SevenNet-l3i5 (machine-learned potential) run on AlB2-type manganese diboride [P6/mmm] finished: volume = 7.5 Å³/atom; vs expt.: volume = 7.93 Å³/atom (diffraction)
PET-OMat-S (machine-learned potential) run on Ta2Ti2GeSi [P4mm] finished: volume = 16.0 Å³/atom
PBEsol run on Mg3Si2 [P4/mbm] finished: volume = 18.9 Å³/atom
PET-OMAD-S (machine-learned potential) run on Y2RhAuAl4 [Amm2] finished: volume = 18.6 Å³/atom